First-principles data

* Hf3Zr3TaN8 in R-3m, neutral N vacancy (5-fold site), 30-atom cell: PBEsol average DOS within approximately ±0.4 eV of the Fermi level 0.285 states/eV per atom
* chalcopyrite MgGeP2, Ta-for-Mg substitution, x_Ta = 10%: r²SCANh calculated max. energy gap near EF 0.611 eV, calculated occupied-unoccupied gap 0.000 eV, total magnetization of the cell 1 μ_B, largest atomic spin magnetic moment 0.517 μ_B [lab value: undoped MgGeP2 (sphalerite, F-43m): band gap = 2.0 eV]
* monoclinic Mo3TiS2Se6 in Cm, Cl-for-S substitution (next to 1 Mo and 2 Ti), site fraction 1/4: r²SCAN+D3(BJ)-ATM average DOS within approximately ±0.4 eV of the Fermi level 0.251 states/eV per atom
* monoclinic Zn2Hg3Te5 in Cm, vanadium-for-Zn substitution, site fraction 1/6: LDA (remark: doubtful: the moment doesn't fit the electron count, so bands are partly filled on this k-mesh) total magnetization of the cell 2.889 μ_B, largest atomic spin magnetic moment 2.978 μ_B
* tetragonal Zn4IrY5 in P4/mmm, neutral Ir on the Zn site (14-fold site), 40-atom supercell, elemental reference states: r²SCAN+SOC (remark: doubtful: it includes the strain energy of another functional's geometry) defect formation enthalpy ΔHf -1.10 eV
* monoclinic BiNa2Rb4As in C2/m: PBEsol bulk modulus 13 GPa
* orthorhombic Zn2Cu5Au in Pbam, Ag-for-Au substitution, site fraction 1/4: r²SCAN+rVV10 average DOS within approximately ±0.4 eV of the Fermi level 0.278 states/eV per atom
* Sc2SbSe in Pnma, (100) surface, 6.8 Å film: r2SCAN work function 4.18 eV
* monoclinic CrMo2Nb3C4N2 in C2/m: r2SCAN (remark: not the ground state; doubtful: it includes the strain energy of another functional's geometry) enthalpy of mixing ΔH_mix from the C2/m end members Nb3Mo2CrN6 and Nb3Mo2CrC6 -2.523 meV per atom
* monoclinic Mo2WS5Te in Cm, two-dimensional structure, 3 monolayers: r²SCAN+D3(BJ) cleavage energy 0.51 J m⁻²
* (110)-oriented tetragonal Au8Ir surface in I4/mmm, film thickness 18.2 Å: PBEsol work function 5.27 eV
* orthorhombic Pb5Se2Te3 in Immm: r2SCAN volume 32.7 Å³/atom
* trigonal Pb2GaLiO6 in P-31m: MACE-MPA-0 (machine-learned potential) stiffness matrix element C44 44.90 GPa, ν (Hill average) 0.316, polycrystalline longitudinal elastic wave velocity vl 5.065 km/s, transverse elastic wave velocity in the polycrystal 2.627 km/s, Debye temperature from elastic wave velocities 378.7 K
* SrAuZnSi2 in I-4m2, (100) surface, 8.5 Å film: rev-vdW-DF2 work function 3.87 eV
* SrMg2Sn4 in P-1, neutral Sr vacancy, 28-atom cell: HSE06 average DOS within approximately ±0.4 eV of the Fermi level 0.308 states/eV per atom
* hexagonal NbTa2ZrN4 in P-6m2: r2SCAN average DOS within approximately ±0.4 eV of the Fermi level 0.243 states/eV per atom
* orthorhombic Ba2SiO4, Nb-for-Si substitution, site fraction 1/4: DD-r²SCANH calculated max. energy gap near EF 3.392 eV, calculated occupied-unoccupied gap 3.063 eV, total magnetization of the cell 1 μ_B, largest atomic spin magnetic moment 0.486 μ_B
* CoAuSn2 in P-3m1, Fe substituting for Co, 1 in 9: r2SCAN average DOS within approximately ±0.4 eV of the Fermi level 0.543 states/eV per atom, spin polarization ratio near the Fermi energy 0.45 %, largest atomic spin magnetic moment 2.528 μ_B
* tetragonal Ga4PAsSb2 in I-4, N-for-P substitution, site fraction 1/4: evGW@r²SCAN calculated max. energy gap near EF 0.713 eV, calculated occupied-unoccupied gap 0.713 eV
* orthorhombic Sn2Sc3Zr3 in Fmmm: BLYP heat of formation -0.29 eV/atom
* monoclinic PbP2O6 in P2_1/c, neutral H at an interstitial site, 72-atom supercell, elemental reference states: TM (remark: doubtful: it includes the strain energy of another functional's geometry) defect formation enthalpy ΔHf 2.53 eV
* trigonal In3Sr9O2 in P-3: r²SCAN-L average DOS within approximately ±0.4 eV of the Fermi level 0.808 states/eV per atom
* orthorhombic CuV12Ge3 in Pmmm, neutral vanadium monovacancy (site 1 of 5), 32-atom supercell, elemental reference states: PET-OMat-S (machine-learned potential) defect formation enthalpy ΔHf 2.12 eV
* Pt2Cu, (0001) film, about 13 Å thick: r2SCAN (remark: doubtful) average DOS within approximately ±0.2 eV of the Fermi level 0.929 states/eV per atom
* orthorhombic NiFeY2Ge4 in Amm2: r2SCAN volume 17.7 Å³/atom
* FeSi2 in P4/mmm, (001) surface, 10.2 Å film: LDA work function 5.64 eV [lab value: FeSi2 (Cmce): work function = 4.7 eV (film, ultraviolet photoelectron spectroscopy)]
* (10-10)-oriented hexagonal MoVSi surface in P-62m, film thickness 17.2 Å: PET-OMat-S (machine-learned potential) surface formation energy 2.40 J m⁻²
* monoclinic PtNb4 in C2/m: PBEsol volume 16.8 Å³/atom
* orthorhombic InMgCa in Pnma, neutral Ca monovacancy, 24-atom supercell, elemental reference states: SevenNet-l3i5 (machine-learned potential) defect formation enthalpy ΔHf 1.82 eV
* (110)-oriented orthorhombic Mo2WGe4Si2 surface in Fmm2, film thickness 8.0 Å: HSE06 calculated energy gap 0.00 eV
* rhombohedral Zr3HfSe6 in R3: PET-MAD-S 1.6 (machine-learned potential) transverse elastic wave velocity in the polycrystal 2.575 km/s, Debye temperature from elastic wave velocities 295.6 K
* (11-20)-oriented hexagonal CuKTe surface in P-6m2, film thickness 6.6 Å: HISS (remark: doubtful: it includes the strain energy of another functional's geometry) surface formation energy 0.35 J m⁻²